Computed values

r²SCAN run on tetragonal CaCl2, under an applied pressure of 1.5 GPa finished: electron effective mass m* = 0.87 m0
PBE+D3 run on wurtzite GaN [P63mc] finished: electron effective mass m* = 0.17 m0; vs experiment: electron mass 0.22 m_e (300 K, experimental literature value)
PBE+D4 run on SrMgO2 [Pnma] finished: electron effective mass m* = 0.36 m0
PBEsol run on Li2ZnTiH8 [P-1], -3% uniaxial strain along [001] (remark: doubtful) finished: electron effective mass m* = 1.61 m0